- wurtzite HgTe (P63mc): PET-MAD-S 1.6+D3(BJ) (machine-learned potential) G$_{Hill}$ 13.09 GPa, Hill-averaged Young's modulus 35.57 GPa, c$_{11}$ 60.55 GPa, c$_{12}$ 36.32 GPa, c$_{13}$ 27.02 GPa, c$_{33}$ 76.19 GPa [measured: HgTe (F-43m): shear modulus 14.7 GPa, Young's modulus 39.4 GPa (290 K, Hill average from single-crystal stiffnesses)]
- AlInNSb (#160): PET-OMat-S (machine-learned potential) G$_{Hill}$ 22.60 GPa, Hill-averaged Young's modulus 60.51 GPa, c$_{11}$ 90.23 GPa, c$_{12}$ 52.53 GPa, c$_{13}$ 36.90 GPa, c$_{33}$ 131.9 GPa
- D022 Al$_3$Ti: EAM (force field) (remark: doubtful: it relaxed to a cell whose proportions differ from the given one's by over 8%) G$_{Hill}$ 20.40 GPa, Hill-averaged Young's modulus 53.70 GPa, c$_{11}$ 71.79 GPa, c$_{12}$ 44.23 GPa, c$_{13}$ 37.27 GPa, c$_{33}$ 60.51 GPa [measured: shear modulus 93 GPa (tI8, polycrystal, average of single-crystal constants), Young's modulus 215 GPa, C11 217.7 GPa (tetragonal, single crystal), C12 57.7 GPa (tetragonal, single crystal), C13 45.5 GPa (tetragonal, single crystal), C33 217.5 GPa (tetragonal, single crystal)]
- CdNi$_2$Si (#194): SevenNet-l3i5 (machine-learned potential) G$_{Hill}$ 49.07 GPa, Hill-averaged Young's modulus 128.7 GPa, c$_{11}$ 203.3 GPa, c$_{12}$ 97.27 GPa, c$_{13}$ 84.38 GPa, c$_{33}$ 125.4 GPa
- BaO$_2$Pd (#123): MACE-MPA-0 (machine-learned potential) G$_{Hill}$ 41.11 GPa, Hill-averaged Young's modulus 106.0 GPa, c$_{11}$ 170.3 GPa, c$_{12}$ 87.48 GPa, c$_{13}$ 35.48 GPa, c$_{33}$ 124.8 GPa
- Co$_6$TaW (#123): SevenNet-0 (machine-learned potential) G$_{Hill}$ 72.94 GPa, Hill-averaged Young's modulus 199.8 GPa, c$_{11}$ 330.1 GPa, c$_{12}$ 226.7 GPa, c$_{13}$ 222.8 GPa, c$_{33}$ 294.3 GPa
- rock-salt IRb (#225), at 1 GPa: DFT-PBEsol G$_{Hill}$ 5.99 GPa, Hill-averaged Young's modulus 15.98 GPa, ΔH relative to P63/mmc -19.69 meV atom⁻¹ [measured: IRb (Fm-3m) at ambient pressure: shear modulus 5 GPa; IRb (NaCl structure, Fm-3m) at ambient pressure: Young's modulus 13.04 GPa (polycrystal, 298 K, Voigt-Reuss-Hill average of single-crystal constants, from single-crystal elastic constants)]
- CoSi (#198), on the lattice of RhSi: DFT (r2SCAN) G$_{Hill}$ 55.49 GPa, Hill-averaged Young's modulus 63.25 GPa, c$_{11}$ 58.95 GPa, c$_{12}$ -12.47 GPa, c$_{44}$ 74.56 GPa, Voigt-Reuss-Hill Poisson ratio ν$_{VRH}$ -0.430 [measured: unstrained CoSi (P213): C11 345.3 GPa (single crystal, 300 K), C12 131.3 GPa (single crystal, 300 K), C44 115.9 GPa (single crystal, 300 K)]
- RbLaSn2O6 (P4/mmm): DFT-PBEsol G$_{Hill}$ 90.82 GPa, Hill-averaged Young's modulus 228.0 GPa, c$_{11}$ 285.5 GPa, c$_{12}$ 81.74 GPa, c$_{13}$ 90.54 GPa
- hexagonal diamond Si (P63/mmc): DFT-PBEsol G$_{Hill}$ 60.68 GPa, Hill-averaged Young's modulus 149.8 GPa, energy difference ΔE relative to the diamond-type (A4) structure 9.20 meV atom⁻¹, Voigt-Reuss-Hill Poisson ratio ν$_{VRH}$ 0.234, Vickers hardness predicted by an empirical model 9.163 GPa [measured: Si (Fd-3m): shear modulus 67 GPa (polycrystal, 298 K), Young's modulus 169 GPa (along cantilever length), Poisson's ratio 0.23 (polycrystal), microindentation hardness 11.27 GPa]
- Sc2Te3 (R-3m): DFT (LDA) G$_{Hill}$ 23.91 GPa, Hill-averaged Young's modulus 59.27 GPa, c$_{11}$ 78.85 GPa, c$_{12}$ 20.55 GPa, c$_{13}$ 19.90 GPa, c$_{33}$ 64.09 GPa
- MnO$_6$Sn$_2$Zn (#146): rigid-ion Morse (force field) G$_{Hill}$ 61.49 GPa, Hill-averaged Young's modulus 160.8 GPa, c$_{11}$ 275.4 GPa, c$_{12}$ 110.8 GPa, c$_{13}$ 75.38 GPa, c$_{33}$ 201.6 GPa
- Cr (#229): MEAM (force field) G$_{Hill}$ 124.3 GPa, Hill-averaged Young's modulus 306.5 GPa, c$_{11}$ 344.0 GPa, c$_{12}$ 115.1 GPa, c$_{44}$ 131.3 GPa, Voigt-Reuss-Hill Poisson ratio ν$_{VRH}$ 0.233 [measured: shear modulus 117 GPa (bcc), Young's modulus 279.1 GPa (isotropic), C11 339.8 GPa (bcc, 298 K), C12 66 GPa (single crystal), C44 99 GPa (bcc, 298 K), Poisson's ratio 0.21 (polycrystal, 295 K)]
- C$_3$HfTa$_2$ (#63): PET-MAD-S 1.6 (machine-learned potential) G$_{Hill}$ 148.9 GPa, Hill-averaged Young's modulus 371.4 GPa, maximum zone-centre vibrational frequency of the computational cell 605.1 cm^-1, total energy with respect to the I4/mmm-ordered phase -1.304 meV atom⁻¹
- BaO$_6$PbZr$_2$ (#25): DFT-PBEsol G$_{Hill}$ 71.73 GPa, Hill-averaged Young's modulus 184.5 GPa
- As$_3$HgKO$_6$ (#146): MACE-MPA-0 (machine-learned potential) G$_{Hill}$ 4.27 GPa, Hill-averaged Young's modulus 12.03 GPa, c$_{11}$ 24.38 GPa, c$_{12}$ 18.62 GPa, c$_{13}$ 16.52 GPa, c$_{33}$ 52.89 GPa